Computed values

| Formula | Symmetry | System | Method | Remark | Result | measured |
|---|---|---|---|---|---|---|
| Rb2TeO4 | I4/mmm | - | DFT (PBEsol) | - | C33 75.41 GPa; C44 15.92 GPa; Poisson's ratio (Voigt–Reuss–Hill average) 0.250; polycrystalline longitudinal sound velocity 4.486 km/s; transverse elastic wave velocity in the polycrystal 2.590 km/s; Debye characteristic temperature from elastic data 338.1 K | - |
| Rb2CaCl2I2 | I4/mmm | - | DD-RSH-CAM | - | calculated minimum direct energy gap 6.822 eV | - |
| HfRh2Ni | P4/mmm | - | HSE06 hybrid DFT | without LO-TO splitting | maximum zone-center phonon frequency (no LO-TO splitting) 236 cm^-1 | - |
| Sr2ScAgO4 | P4/mmm | - | r2SCAN meta-GGA | - | electron band mass 1.09 m_e | - |
| ZnLa2VO6 | R-3 | - | M06-SX | - | highest spin magnetic moment among all atomic sites 0.979 μB | - |
| HfTa2WO10 | P4mm | +3.6% [110]/[001] shear strain | HSE06 hybrid DFT | - | lowest ω_opt(Γ) (< 0 if imaginary) 49.76 cm^-1 | - |
| Au3AgZn2 | P4/mmm | - | HSE06 hybrid DFT | doubtful: it relaxed to a cell whose proportions differ from the given one's by over 8% | lowest ω_opt(Γ) (< 0 if imaginary) 54.75 cm^-1 | - |
| ordered Mg0.25Hg0.25Cd0.5Te | Cm | - | evGW0@r2SCAN | - | calculated bandgap energy 1.52 eV | - |
| RhB | P6_3/mmc | - | WC | - | DOS near E_F (about ±0.2 eV) 0.130 states/eV per atom | - |
| Ta3TiMo2 | P4/mmm | - | optB88-vdW | - | mean atomic volume 17.0 A^3/atom | - |
| MgCuAl | Imma | - | r2SCAN+rVV10 | - | DOS near E_F (about ±0.4 eV) 0.240 states/eV per atom | - |
| EuLa2O4I | P4/mmm | - | DFT (PBEsol) | - | lowest ω_opt(Γ) (< 0 if imaginary) 45.10 cm^-1 | - |
| Ti2Co2NiAl | P2/m | - | SG4 | - | mean atomic volume 12.4 A^3/atom | - |
| YWN3 | Ama2 | - | DFT (PBEsol) | - | E_form -1.07 eV per atom | - |
| MoNi3 | Pm-3n | - | MS1 | - | mean atomic volume 11.7 A^3/atom | MoNi3 (Pmmn): volume = 11.90 Å³/atom (diffraction) |
| PtLi2Cu4 | I4/mmm | - | r2SCAN+SOC | - | calculated bandgap energy 0.00 eV | - |
| BaCu3Si | R3m | - | DFT (PBEsol) | without LO-TO splitting | maximum zone-center phonon frequency (no LO-TO splitting) 333 cm^-1 | - |
| AlSi2HS | P3m1 | - | rev-vdW-DF2 | - | mean atomic volume 19.4 A^3/atom | - |
| ordered CdSn0.5Ge0.5P2 | I-4 | +3.6% equibiaxial strain in (100), other strain components zero | DFT (PBEsol) | - | lowest ω_opt(Γ) (< 0 if imaginary) 62.61 cm^-1 | - |
| Sr2TiGeO6 | Fm-3m | - | r2SCAN meta-GGA | - | E_form -2.98 eV per atom | - |
| Ag2PbTiS2Se2 | C2 | - | HSE06 hybrid DFT | doubtful: it relaxed to a cell whose proportions differ from the given one's by over 8% | mean atomic volume 26.5 A^3/atom | - |
| SbAlPAs | P-4m2 | - | r2SCAN meta-GGA | - | mass per unit volume 4.028 g cm⁻³; ⟨d_NN⟩ 2.497 Å; lattice parameter a 4.061 Å; c-axis lattice parameter 12.73 Å; average Sb-site bond length (4 nearest neighbors) 2.757 Å | - |
| Ba4Ge3O10 | I4/mmm | uniaxially strained by -1.5% along [110] | rigid-ion Morse (force field) | without LO-TO splitting | maximum zone-center phonon frequency (no LO-TO splitting) 723 cm^-1 | - |
| V2Rh | Fd-3m | - | PET-OMat-S (machine-learned potential) | - | E_form -0.18 eV per atom | - |